ordered LiCl0.5Br0.5 (11-20) in P3m1, 16.0-Å-thick slab
functional: DFT-PBEsol
electron affinity: 2.01 eV

TiNbGe4 (110) in F222, 4.3-Å-thick slab
functional: DFT-PBEsol
work function: 4.42 eV

Al2NP in P3m1, (11-20) surface, 10.5 Å film
functional: hybrid DFT (HSE06)
electron affinity: 3.69 eV

TaMoS3Se in P3m1, P substituting for S (site 1 of 3), 1 in 12
functional: vdW-DF-cx
N(E) within ~0.4 eV of EF: 0.348 states/eV per atom

InGa2Al2Sb5 (11-20) in R3m, 8.8-Å-thick slab
functional: DFT-PBEsol
electron affinity: 4.06 eV

NbMoAl6 in P4/mmm, Ge at the Al position (Ge(Al)) (next to 8 Al and 4 Mo), on 1 of 24 sublattice sites
functional: SevenNet-l3i5 (machine-learned potential)
substitution energy: 0.25 eV

Fe4CoNi2 (0001) in R-3m, 11.5-Å-thick slab
functional: DFT-PBE
work function: 3.93 eV

KInTe2 in I4/mcm
functional: PBE+D4
computed largest gap near EF: 1.041 eV
computed electronic gap between occupied and empty levels: 1.041 eV

HfSnS2Se2 in Pm
functional: PET-OMat-S+D3(BJ) (machine-learned potential)
isotropic shear modulus μ (Hill approximation): 18.47 GPa
E_Hill: 47.30 GPa
Poisson's ratio (Hill): 0.280

GaAlNAs in P3m1, (11-20) surface, 7.1 Å film
functional: optB88-vdW
electron affinity: 4.76 eV

ordered Sb2Se1.5Te1.5 in Cm, free-standing 2D crystal, 2-layer-thick film
functional: r2SCAN+D3(BJ)
remark: doubtful
electron affinity: 4.28 eV

MgAl4 (001) in C2/m, 12.5-Å-thick slab
functional: DFT-PBEsol
average nearest-neighbor distance ⟨dNN⟩: 2.849 angstrom
slab thickness between the outermost nuclei: 11.24 angstrom
shortest interatomic distance: 2.840 angstrom

A-type yttrium sesquioxide (11-20), 7.3-Å-thick slab
functional: DFT (LDA)
computed bandgap: 2.81 eV
expt.: bulk Y2O3 (cubic, Ia-3): band gap 5.6 eV

SnSSe in P3m1
functional: rev-vdW-DF2
computed largest gap near EF: 0.529 eV
computed electronic gap between occupied and empty levels: 0.529 eV
expt.: SnSSe (alloy, P-3m1): band gap 1.59 eV (nanostructure, diffuse reflectance)

InGaAl2O6 in R3, Cd at the Ga position (Cd(Ga)), on 1 of 4 sublattice sites
functional: DFT-PBEsol
a-axis lattice constant: 5.061 angstrom
cell parameter along the c axis: 13.34 angstrom
average distance from the dopant site to its 6 nearest neighbors: 2.233 angstrom
volume change per atom: 1.592 %

Sc2GaAl3N6 in C2/m
functional: hybrid DFT (HSE06)
remark: doubtful: it includes the strain energy of another functional's geometry
mixing energy relative to ScAlN2 and GaAlN2 in the R-3m structure: 5.144 meV per atom

CuAgAl2Se4 in I-4
functional: PBE+D3(BJ)
cell volume per atom: 23.3 Å3/atom

Hf3O in R-3c, Se at the O position (Se(O)), on 1 of 8 sublattice sites
functional: DFT (LDA)
N(E) within ~0.4 eV of EF: 0.552 states/eV per atom

α-moly disilicide, neutral missing Si atom (v(Si)), calculated in a cell of 27 atoms
functional: DFT (LDA)
N(E) within ~0.4 eV of EF: 0.370 states/eV per atom

TiMoGe2Si2 in F222
functional: DFT (LDA)
remark: doubtful: it includes the strain energy of another functional's geometry
formation energy from the elements: -0.44 eV per atom

PtAl, (001)-oriented film, roughly 10 Å in thickness, outermost Al sites occupied by Ga
functional: WC
work function: 4.67 eV

Hg4ZnTe5 in Imm2, (100) surface, 4.5 Å film
functional: DFT (LDA)
IP: 5.19 eV

PtNiCuAl2 (11-20) in P3m1, 6.1-Å-thick slab
functional: DFT-PBE
remark: doubtful: it includes the strain energy of another functional's geometry
surface formation energy: 1.41 J/m²

ordered Sn0.75Si0.25O2 in Cmmm, neutral O self-interstitial (O(i)), calculated in a cell of 24 atoms
functional: HSE06@PBE
computed largest gap near EF: 3.307 eV
computed electronic gap between occupied and empty levels: 3.307 eV

Ba4HgCdSn2 (10-10) in R-3m, 8.7-Å-thick slab
functional: DFT-PBE
average nearest-neighbor distance ⟨dNN⟩: 3.518 angstrom
slab thickness between the outermost nuclei: 6.965 angstrom
shortest interatomic distance: 3.402 angstrom

CuGaOS (11-20) in P3m1, 5.2-Å-thick slab
functional: revPBE
N(E) within ~0.2 eV of EF: 0.170 states/eV per atom

TiW (100) in Cmmm, 9.4-Å-thick slab
functional: DFT-PBEsol
work function: 3.90 eV

AgBiO2 (010) in C2/m, 3.5-Å-thick slab
functional: DFT-PBEsol
electron affinity: 3.00 eV

TaNbN2 in P-6m2, (11-20) surface, 6.0 Å film
functional: DFT-PBE
surface formation energy: 2.49 J/m²

CdSb (cadmium monoantimonide) in Pbca, (010) face, 12.2-Å-thick slab
functional: DFT (LDA)
surface formation energy: 0.47 J/m²

Ca2VN3 in C2/c, (001) surface, 17.2 Å film
functional: PBE0
electron affinity: 2.06 eV

w-boron nitride (10-10) in P63mc, 6.6-Å-thick slab
functional: DFT-PBEsol
average nearest-neighbor distance ⟨dNN⟩: 1.418 angstrom
slab thickness between the outermost nuclei: 7.984 angstrom
shortest interatomic distance: 1.418 angstrom